tetragonal ordered Ba0.5Sr0.5MgCoGa2 (space group P4/mmm), superlattice, 2/2 stacking; HSE06; density of states within about 0.4 eV of the Fermi level: 0.472 states/eV per atom
monoclinic F2SSc2Se (space group P21/m), superlattice, 4/4 stacking; HSE06; density: 4.593 g/cm³; mean distance to the nearest neighbour: 2.415 Å; lattice constant a: 6.710 Å; lattice constant b: 3.583 Å; lattice constant c: 14.38 Å; β of the conventional cell: 90.04 °
chalcopyrite CuAlSe2 (space group I-42d); HSE12; computed band gap: 2.68 eV [expt.: band gap 2.7 eV]
triclinic AgAuLi2P4 (space group P1), superlattice, 1/1 stacking; PBEsol; energy of formation: -0.31 eV per atom
rhombohedral CsI3Sn (space group R3m); LAK (remark: doubtful: it includes the strain energy of another functional's geometry); energy of formation: -1.15 eV per atom
Bi2Po2S, 2D sheet, parallel-stacked bilayer, Po on top of Po; PBEsol+D3; ionization potential: 4.77 eV
ScCo2Ga2 (space group I4/mmm); WC; density of states within about 0.4 eV of the Fermi level: 0.801 states/eV per atom
OsMnSn4 (space group I422); PBEsol; volume: 19.2 Å³ per atom
HgSe2Sn, 2D sheet, parallel-stacked bilayer, Se on top of Sn; LDA; binding energy of the two layers: 0.257 J/m²
InGa3PNAs2 (space group Pmm2), 1 + 1 superlattice; r2SCAN; energy of formation: -0.26 eV per atom
Rh6FeIr (space group P-3m1), 2 + 2 superlattice; r2SCAN; net moment: 0.65 μB per atom
orthorhombic PtW (space group Pmma); r2SCAN-L (remark: doubtful: it includes the strain energy of another functional's geometry); energy of formation: -0.18 eV per atom
monoclinic GaGeIr2 (space group P21/c), superlattice, 2/2 stacking; PET-OMat-S (machine-learned potential); volume: 15.5 Å³ per atom
Bi2Pb2S5, 2D sheet, parallel-stacked bilayer, S on top of Bi; r2SCAN+rVV10; electron affinity: 5.20 eV
orthorhombic Ge2IrNi (space group Pmc21), superlattice, 1/1 stacking; MACE-MPA-0 (machine-learned potential); elastic Debye temperature: 321.1 K
monoclinic AgInSSe (space group Pm), superlattice, 1/1 stacking; r2SCAN; energy of formation: -0.46 eV per atom
trigonal Cd5SSeTe4Zn (space group P3m1), superlattice, 1/1 stacking; PBEsol (remark: doubtful: the gap is so narrow that the bands may be inverted); mean electron mass: 0.05 electron masses
SeTe2, 2D sheet, parallel-stacked bilayer, Te on top of Te; r2SCAN+rVV10 (remark: doubtful: a label or description may not fit the structure that was computed); electron affinity: 5.32 eV
tetragonal CoIrW2 (space group P4/mmm); PET-OMat-S (machine-learned potential); elastic constant C44: 183.0 GPa; highest zone-centre vibration of the computed cell: 213.8 cm⁻¹; Poisson's ratio (Hill average): 0.294; longitudinal speed of sound in a polycrystal: 5.133 km/s; transverse speed of sound in a polycrystal: 2.771 km/s; elastic Debye temperature: 380.0 K
ordered Sn0.5Ge0.5Te, 2D sheet; rSCAN; computed band gap: 0.55 eV
tetragonal Al2CuRu2 (space group P4/m), superlattice, 1/1 stacking; r2SCAN; volume: 13.2 Å³ per atom
orthorhombic AsB2P (space group Pmc21); MGGAC; mean electron mass: 0.30 electron masses
tetragonal Co2MnSn (space group P4/mmm); vdW-DF2; net moment: 1.25 μB per atom [expt.: Co2MnSn (Fm-3m): saturation moment per atom 1.27 μB (saturation magnetisation)]
trigonal Cd5S2Te4Zn (space group P3m1); r2SCAN; lattice constant a: 4.420 Å; lattice constant c: 21.77 Å; density: 5.417 g/cm³; mean distance to the nearest neighbour: 2.638 Å; mean distance from S to its 4 nearest neighbours: 2.591 Å